Calculated properties

| Crystal | Space group | Method | Calculated band gap [eV] | experimental value |
|---|---|---|---|---|
| cubic Nb3Rh | Fm-3m, No. 225 | HISS+SOC | 0.00 | Nb3Rh (Pm-3n): band gap = 0 eV (a metal, no gap) |